Simulation summary

Task: estimate the r²SCAN+rVV10 result for NbSbO4 (#9).
Answer: energy relative to competing phases 7 meV/atom

Task: estimate the r²SCAN+rVV10 result for barium imide (#129).
Answer: ω_max(Γ) without LO-TO splitting 3320 cm-1

Task: estimate the Boltzmann equation in PET-MAD, on a structure that the potential relaxed and DFT didn't result for Rb2BaCdSb2 (#26) (temperature: 300).
Answer: fractional contribution of the wave-like channel to κ_ph at T = 300 K from the BTE using a machine-learning potential (MLP) 32 %, MLIP-BTE ratio of four-phonon to total scattering for heat-conducting modes at T = 300 K 12 % and MFP below which phonons contribute 50% of κ_lat at 300 K (ML potential, BTE) 6.6 nm

Q: What does r2SCAN give for LiMgPt (#187)?
A: The net magnetic moment μ is 0.00 Bohr magnetons per atom.

Task: estimate the r2SCAN result for ThS (P63/mmc).
Answer: net magnetic moment μ 0.00 Bohr magnetons per atom

Task: estimate the HSE06+D3 result for silver(I) nitrite (#44).
Answer: computed minimum direct band gap 3.69 eV, mass density 4.54 g/cm³ and energy relative to competing phases 133 meV/atom
In the lab, it shows a density of 4.453 g/cm³ (orthorhombic, 299 K).

Task: estimate the PBEsol result for Ca3Rh2H9 (#164).
Answer: computed bandgap 0.00 eV

Q: What does r2SCAN give for Ti2MoZnC2 (#164)?
A: The atomic volume is 12.3 Å³ per atom.

Task: estimate the HSE06 result for diniobium pentoxide (#55).
Answer: optical dielectric constant 5.62, frequency of the lowest Γ-point optical mode -108 cm-1 and wavenumber of the highest vibrational mode at the Brillouin zone center with TO–LO splitting 978 cm-1

Task: estimate the r2SCAN result for NaLi2Sb (#160).
Answer: formation enthalpy -0.64 eV/atom

Task: estimate the r²SCAN+rVV10 result for K2PdS2 (#71).
Answer: net magnetic moment μ 0.00 Bohr magnetons per atom

Q: What does PBEsol give for Y2ZnH2 (#139)?
A: The square-wire resistivity ρ (w = 8 nm, T = 300 K) is 28.7 μΩ-cm.

Task: estimate the r2SCAN result for PbTa2V2O11 (#166).
Answer: mass density 5.83 g/cm³, energy relative to competing phases 12 meV/atom and cohesive energy (E_coh) 6.37 eV/atom

Q: What does r2SCAN give for Ba2InTaO6 (Fm-3m)?
A: The electron density-of-states effective mass is 8.70 m0, the minimum directional electron effective mass is 2.62 m0, the heaviest principal electron mass is 2.62 m0, the energy separation to the next conduction band at the CBM is 0.18 eV, the hole density-of-states effective mass is 7.10 m0 and the minimum eigenvalue of the hole effective-mass tensor is 2.14 m0.

Task: estimate the HSE06 result for NaGeBr3 (#148).
Answer: computed minimum direct band gap 3.97 eV

Q: What does r²SCAN with spin-orbit coupling give for tetragonal silver mercuric iodide?
A: The bandgap computed using r2SCAN with SOC is 1.30 eV.
Experimentally, Ag2HgI4 (I-4) has a band gap of 2.45 eV (nanostructure, diffuse reflectance).

Q: What does r²SCAN, of the electrons alone, at long wavelengths give for Mg4BeSi10O25 (#37)?
A: The optical refractive index is 1.504 and the birefringence is 0.016.

Task: estimate the optB86b-vdW result for In3Ga2Cl7 (#146).
Answer: net magnetic moment μ 0.00 Bohr magnetons per atom

Q: What does r²SCAN+rVV10 with independent particles and HSE06's gap, at long wavelengths give for CsAsH2 (#38) (gap: HSE06, wavelength: 589, thickness: 500)?
A: The independent-particle refractive index in the long-wavelength limit is 1.99 and the static birefringence Δn (IPA) is 0.017.

Q: What does r²SCAN+rVV10 give for GaAlAs2 (#160) (remark: without LO-TO splitting)?
A: The ω_max(Γ) is 382 cm-1.

Task: estimate the PBEsol, at 300 K with vibrations result for beryllium diboride (#63).
Answer: vibrationally corrected PBEsol equilibrium volume at 300 K 7.70 Å³ per atom

Task: estimate the r²SCAN+rVV10 result for Mg2CdAs2 (#164).
Answer: net magnetic moment μ 0.00 Bohr magnetons per atom

Q: What does r2SCAN give for Mg2Cd (I4/mmm)?
A: The atomic volume is 21.6 Å³ per atom.

Q: What does HSE06 give for Rb3Nb3O6(BO3)2 (#157)?
A: The computed bandgap is 4.05 eV.

Task: estimate the r²SCAN, from the optical spectrum result for YNi4B (#191).
Answer: plasma frequency of the conduction electrons 3.65 eV

Q: What does rev-vdW-DF2 give for NaCu2S2 (#58)?
A: The formation enthalpy is -0.52 eV/atom.

Task: estimate the HSE06 result for ZrO2 (P42/nmc).
Answer: computed minimum direct band gap 5.80 eV
Experimentally, ZrO2 (tetragonal, P42/nmc) has a smallest direct gap of 5.87 eV (film, nanostructure, 5 nm layers in Al2O3 nanolaminate, Al2O3 absorption subtracted, optical transmission and reflection).

Q: What does HSE06 give for Cr2SeS (C2)?
A: The E_g^HSE06 is 1.62 eV.

Q: What does r2SCAN give for BaPdPtO4 (#62)?
A: The atomic volume is 15.5 Å³ per atom.

Task: estimate the r2SCAN result for B2 MgRh.
Answer: phonon-limited resistivity at 300 K along the most conductive direction (r2SCAN) 4.39 μΩ-cm, resistivity anisotropy ρ_max/ρ_min (r2SCAN) 1, Ziman resistivity ρ_e-ph at T = 77 K (r²SCAN) 0.77 μΩ-cm, temperature coefficient of resistivity (TCR) due to electron-phonon scattering at 300 K, calculated with r2SCAN 0.357 % per K, Drude relaxation time at 300 K (r2SCAN) 21.5 fs and r2SCAN plasma frequency 7.21 eV

Task: estimate the r2SCAN result for PtUO4 (#12).
Answer: net magnetic moment μ 0.00 Bohr magnetons per atom

Q: What does a learned potential, Reuss's bound at 300 K, on a structure that the potential relaxed and DFT didn't give for Zr3W2Al3B (#193)?
A: The MLFF Reuss bound on the bulk modulus at T = 300 K is 159.9 GPa.